When CsFeO2 (Pca21) is calculated with HSE06, the computed E_gap is 4.8 eV.
We ran GW (G0W0 from r²SCAN) on InThNSe2 (P21/m) and found that its computed E_gap is 1.4 eV.
When CsTlBa2I6 (R3) is calculated with PBE, the volume is 57 Å3/atom.
We ran r²SCAN+rVV10 on BaBiTeS2 (Cmce) and found that its magnetic moment per atom is 0.0 μB/atom.
When orthorhombic NaMnPO4·H2O (Pmn21) is calculated with r²SCAN+U+rVV10, the volume is 10 Å3/atom.
When tetragonal ordered Na0.5Li0.5CoN (P-4m2) is calculated with r2SCAN, the formation energy is -0.1 eV per atom.
When LiVS2 (R-3m) is calculated with r2SCAN, the calculated density is 3.19 g cm⁻³ and the cohesive energy per atom is 4.39 eV per atom.
When trigonal Cu3Co2V2O10 (P-3m1) is calculated with r2SCAN, the formation energy is -1.6 eV per atom.
When La2MnPdO6 (R-3) is calculated with r²SCAN+U, the computed min. direct gap is 0.80 eV.
We ran r²SCAN+rVV10 on orthorhombic AgBaScSe3 (Cmcm) and found that its magnetic moment per atom is 0.0 μB/atom.
We ran r2SCAN on β-V2O(PO4) (I41/amd) and found that its magnetic moment per atom is 0.6 μB/atom. Measurements on VP0.5O2.5 (alloy, C2/c) find a saturation moment per atom of 0.0675 μB (2 K, magnetisation).
When Li2NbCoAs2 (P-4m2) is calculated with r2SCAN, the maximum local magnetic moment is 1.61 Bohr magnetons, the μ0M is 0.00 T, the unsigned degree of spin polarisation at EF is 0.0 % and the FM stabilisation energy against the most favourable competing order is -89 meV per magnetic atom.
When monoclinic Sr3Sc2P4 (C2/c) is calculated with r2SCAN, the magnetic moment per atom is 0.0 μB/atom.
When orthorhombic Gd2Ni3B6 (Cmmm) is calculated with r2SCAN, the volume is 11 Å3/atom.
We ran HSE06 on rhombohedral ordered LaSb0.5As0.5 (R-3m) and found that its computed E_gap is 0.0 eV.
When LiCr2F6 (C2/c) is calculated with r2SCAN, the calculated density is 3.77 g cm⁻³ and the cohesive energy per atom is 4.53 eV per atom.
When monoclinic Na3VCl6 (P21/c) is calculated with r²SCAN+U, the computed E_gap is 1.4 eV.
When orthorhombic Co2P (dicobalt phosphide) (Amm2) is calculated with r2SCAN, the volume is 11 Å3/atom. Experimentally, Co2P (Pnma) has a volume of 10.92 Å³/atom (diffraction).
When tetragonal CdMn3Te4 (P-4m2) is calculated with r2SCAN, the maximum local magnetic moment is 4.37 Bohr magnetons, the μ0M is 0.00 T and the FM stabilisation energy against the most favourable competing order is -83 meV per magnetic atom.
When RbTcF4 (C2/c) is calculated with a study of an altermagnet's splitting in HSE06 (with r²SCAN+rVV10's k-mesh correction) (remark: from a coarse k-mesh), the average altermagnetic splitting ⟨ΔE⟩ from HSE06 is 0.005 eV.
When SrMgGeSe4 (Ama2) is calculated with PBE, the volume is 28 Å3/atom.
We ran the learned potential PET-OMATPES, at its own relaxed structure and not DFT's on triclinic Tl5Co2Cl10 (P1) and found that its V0 (MLIP-relaxed structure) is 30.36 Å3/atom, its MLIP formation energy (MLIP-relaxed structures) is -1.087 eV per atom and its formation energy with respect to competing phases, with relaxations and energies from the same ML interatomic potential is 28 meV/atom.
We ran r²SCAN+rVV10 on tetragonal EuPd2Bi2 (P4/nmm) and found that its maximum local magnetic moment is 6.89 Bohr magnetons, its μ0M is 0.00 T, its unsigned degree of spin polarisation at EF is 0.0 % and its FM stabilisation energy against the most favourable competing order is -8 meV per magnetic atom.
We ran HSEsol on orthorhombic Cs2PdI2Br4 (Imm2) and found that its computed min. direct gap is 1.01 eV, its computed band-gap energy (incl. SOC) is 0.78 eV, its calculated density is 4.88 g cm⁻³ and its energy relative to competing phases is 31 meV/atom.
When orthorhombic K6LaSb3 (Cmc21) is calculated with r²SCAN+rVV10, the formation energy is -0.7 eV per atom.
We ran PBE on Heusler Co2MnSn and found that its formation energy is -0.1 eV per atom. Experiment gives it a formation enthalpy of -62.41 kJ/mol (powder, 298 K, high-temperature direct synthesis calorimetry).
We ran HSE06 on monoclinic ZrSeS2 (P21/m) and found that its computed min. direct gap is 1.34 eV.
When orthorhombic CmBO3 (Pna21) is calculated with r²SCAN+rVV10, the computed E_gap is 3.9 eV.
We ran HSE06 on UO3 (Cmcm) and found that its computed E_gap is 3.9 eV. When UO3 (phase not stated) is measured, the band gap is 2.3 eV.
We ran r2SCAN on trigonal VFe2Co3H3 (P31m) and found that its calculated density is 7.72 g cm⁻³, its energy relative to competing phases is 197 meV/atom, its cohesive energy per atom is 3.90 eV per atom and its electronic DOS g(EF) is 0.31 per eV per atom.
We ran HSE06 on monoclinic ordered Cs0.5Rb0.5Sn (C2/c) and found that its computed min. direct gap is 1.49 eV.
When hexagonal antiperovskite Ba3SbN (P63/mmc) is calculated with r²SCANh, the volume is 33 Å3/atom.